Simulation summary

- bcc tin (space group Im-3m, no. 229): DFT-r2SCAN (remark: doubtful) cell volume per atom 26.9 Å3/atom; vs experimental value: Sn (I41/amd): volume 27.06 Å³/atom (298 K, diffraction)
- zinc-blende gallium arsenide (space group F-43m, no. 216): DFT-PBE cell volume per atom 23.7 Å3/atom; vs experimental value: volume 22.59 Å³/atom (diffraction)
- orthorhombic AsGePZn (space group I2$_1$2$_1$2$_1$, no. 24): PET-MAD-S 1.6 (machine-learned potential) cell volume per atom 21.3 Å3/atom
- orthorhombic CdSe$_2$Te$_2$Zn$_3$ (space group Cmm2, no. 35): DFT-PBEsol cell volume per atom 26.4 Å3/atom
- trigonal AlAs$_2$In$_2$Sb (space group P3m1, no. 156): MACE-MPA-0 (machine-learned potential) cell volume per atom 29.3 Å3/atom
- orthorhombic Co$_2$Mo$_3$Si$_3$ (space group Cmcm, no. 63): DFT-r2SCAN cell volume per atom 12.9 Å3/atom
- InTaO4 (space group Cmcm): DFT-PBEsol cell volume per atom 14.8 Å3/atom; vs experimental value: InTaO4 (P2/c): volume 11.98 Å³/atom (diffraction)
- rock-salt LiBr (space group Fm-3m): DFT-PBEsol cell volume per atom 19.8 Å3/atom; vs experimental value: volume 20.81 Å³/atom (diffraction)